Simulation summary

1. Li4SnSe4 (space group Pmn21), no spin: r²SCANh V/N 22.5 Å3/atom; vs lab value: Li4SnSe4 (Pnma): volume = 22.50 Å³/atom (173 K, diffraction)